Simulation summary

Crystal, Space group, Case, Method, Remark, Result, observed
half-Heusler BiNiSc, F4̄3m, -, HSE06 hybrid DFT, -, calculated least direct gap 1.30 eV; calculated band gap with spin-orbit coupling 0.19 eV, -
tetragonal ordered AlSb₀.₅P₀.₅, I4̄2d, -, G₀W₀@r2SCAN (with r2SCAN's spin-orbit coupling added), -, calculated least direct gap by G0W0 with spin-orbit coupling 1.98 eV; calculated excess of the least direct gap over the band gap by G0W0 with spin-orbit coupling 0.00 eV, -
cubic La₃SbO, Pm3̄m, -, r2SCAN+rVV10, -, volume 25.1 Å³/atom, -
CaSn(BO3)2, R-3, -, r2SCAN meta-GGA, -, magnetic moment 0.00 μB/atom, -
orthorhombic Nb₂B₃(010) surface, Cmcm, -, r2SCAN meta-GGA, -, surface energy 3.08 J/m2, -
monoclinic VSc₈Si₇O₂₈, Cm, -, r2SCAN0, the magnetic order is undecided, largest atomic moment 0.74 μB; magnetisation 0.02 T, -
tetragonal Cu₂Ta₃, I4/mmm, -, optB86b-vdW, -, magnetic moment 0.00 μB/atom, -
marcasite-type ruthenium diantimonide, -, -, r2SCAN+rVV10, -, density 8.97 g/cm³; cohesive energy 4.39 eV/atom, "density = 9.063 g/cm³ (loellingite, 298 K)"
hexagonal PtMg₃, P6₃/mmc, -, r2SCAN meta-GGA, -, formation energy -0.60 eV/atom, "PtMg3 (P63cm): formation enthalpy = -215.6 kJ/mol (powder, 298 K, solution calorimetry)"
orthorhombic zirconium pentatelluride, Cmcm, elements: metals, r2SCAN meta-GGA, -, energy of the cheapest swap of two unlike atoms 2.55 eV, -
tetragonal Ga₂Pd₂Sr, P4/nmm, -, r2SCAN meta-GGA, -, formation energy -0.75 eV/atom, -
NbRh, P2/m, -, r2SCAN meta-GGA, -, magnetic moment 0.00 μB/atom, -